Computed values

| Crystal | Space group | Case | Functional | Remark | Result | experimental value |
|---|---|---|---|---|---|---|
| LiMgCdGaO₄ | P2/m | - | G0W0 with the Bethe-Salpeter equation (from r²SCAN) | estimated for the indirect exciton, with the direct one at 4.43 eV | calculated optical gap E_opt from G_0W_0 plus the Bethe-Salpeter equation 4.19 eV | - |
| gallium aluminum sulfide GaAlS₃ | P3c1 | - | r²SCAN+rVV10 | - | magnetic moment per atom 0.00 μB/atom | - |
| PtTi5O12 | P-421m | - | r²SCAN+U | - | B_0 239 GPa | - |
| NaLi₂NbSi₄O₁₂ | P2/c | - | HSE06 | - | calculated band gap 4.19 eV | - |
| MgSe | P63/mmc | - | HSE06+D3 | - | calculated lowest direct bandgap 3.00 eV; calculated band gap with SOC 2.97 eV; density 3.66 g/cm3; E_compound − E_competing phases 112 meV/atom | MgSe (cubic): density 4.2 g/cm³; MgSe (zinc blende, F-43m): band gap 4.05 eV (300 K); MgSe (zincblende, F-43m): band gap 4.0 eV |
| V₈GeSi₈As₇ | P4mm | - | r2SCAN | - | magnetic moment per atom 0.00 μB/atom | - |
| Ta5NbIr4Pt2Al4Sb2 | C2 | - | r2SCAN | - | calculated band gap 0.32 eV | - |
| copper niobium oxide Cu₃Nb₇O₁₉ | P6₃/m | pH: 7 | a Pourbaix diagram (r²SCAN+U, with tabulated energies of ions and oxides) | - | ΔG_pbx (pH 7, 1.23 V) 0.09 eV per atom; fraction of non-O, non-H atoms dissolved or released as gas at pH 7 and 1.23 V 0.00 %; volume ratio of oxygen-containing solid products to the parent phase at pH 7 and 1.23 V 1.0 | - |
| MgZnSeS | P3m1 | - | r2SCAN | - | ion-clamped dielectric constant (r²SCAN) 4.92 | - |
| sodium neodymium iron oxide NaNd₂FeO₆ | Cm | - | r²SCAN+U | 4f moments left out | magnetic moment per atom 0.00 μB/atom | - |
| TaO(PO₄) | Pnma | - | r2SCAN | - | V/N 14.6 Å³/atom | TaO(PO4) (P21/c): volume 14.08 Å³/atom (diffraction) |
| zirconium cobalt hydride ZrCoH₃ | Cmcm | - | r2SCAN | - | B_0 149 GPa | - |
| Sr₅CuIn₂ intermetallic | Ima2 | - | r2SCAN | - | density 4.05 g/cm3; E_compound − E_competing phases 38 meV/atom; cohesive energy (E_coh) 2.52 eV per atom; total density of states (TDOS) at E_F 0.54 per eV per atom | - |
| lithium cobalt nitride Li₅CoN₃ | C222₁ | neutral nitrogen vacancy | r2SCAN | - | vacancy-induced change in total magnetic moment 0.35 Bohr magnetons | - |
| TiV2ZnC2 | P63/mmc | compare: mixture | LDA | - | LDA equilibrium volume 10.86 Å³/atom; E_form calculated within the LDA -0.592 eV per atom | - |
| cesium lead tin oxide Cs₈Pb₇SnO₁₂ | Pm | (110) surface plane | DD-RSH-CAM, as a correction to r²SCAN | a learned potential puts a cut that couldn't be used 0.32 J/m² lower | IP (DD-RSH-CAM, most stable surface) 5.20 eV; EA (DD-RSH-CAM) 0.93 eV | - |
| Ca7Sc2O10 | C2/m | - | r2SCAN | - | density 3.37 g/cm3; E_compound − E_competing phases 28 meV/atom; cohesive energy (E_coh) 6.05 eV per atom | - |
| N-wollastonite (YSiO2N) | C2/c | - | r2SCAN | - | ΔH_f -2.88 eV per atom | - |
| CoV3O9 | C2/c | - | r2SCAN | - | calculated band gap 1.24 eV | - |
| scandium gallium oxide ScGaO₃ | Pnma | - | HSE06 | - | calculated band gap 5.40 eV | - |
| titanium tantalum sulfide TiTa₃S₆ | Cmcm | - | r²SCAN+rVV10 | - | calculated band gap 0.00 eV | - |
| cesium yttrium telluride CsYTe₂ | R3̄m | - | r²SCAN+rVV10 | - | density 5.09 g/cm3; E_compound − E_competing phases -88 meV/atom; cohesive energy (E_coh) 4.20 eV per atom | - |
| tantalum selenide TaSe₃ | P2₁/m | - | r²SCAN+D4 | - | B_0 41 GPa | - |
| lithium gallium selenide LiGaSe₂ | P2/m | - | r²SCAN+rVV10 | - | magnetic moment per atom 0.00 μB/atom | - |
| palladium selenide Pd₅Se₄ | P4₂/m | (110) surface plane | the study of adsorption in BEEF-vdW (on RPBE's structures) | - | BEEF-vdW ensemble uncertainty in the C adsorption energy 0.24 eV; BEEF-vdW uncertainty in the adsorption energy of CH₃ 0.12 eV; standard deviation of E_ads(C) − E_ads(CH₃) over the BEEF-vdW ensemble 0.28 eV | - |
| Ge₂B₂O₅ | C2/c | - | HSE06 | - | magnetic moment per atom 0.00 μB/atom | - |
| ScMg2 | P-3m1 | (10-13) surface | r2SCAN | - | work function 3.57 eV | - |
| SiAs₄Se₈ | F4̄3m | (100) surface plane | r²SCAN+rVV10 | - | ionization potential (IP) 5.20 eV | - |
| Sc3Sb2Te | Immm | - | r²SCAN+rVV10 | - | V/N 25.2 Å³/atom | - |
| CsB₄C₂N₃ | C2/c | - | r2SCAN | - | shear elastic modulus 51 GPa; E-modulus 127 GPa | - |
| strontium bismuth oxide SrBiO₃ | R3̄ | - | r2SCAN | - | V/N 15.7 Å³/atom | SrBiO3 (P21/c): volume 15.38 Å³/atom (diffraction) |
| Sc2As | Ccce | - | r2SCAN | - | B_0 81 GPa | - |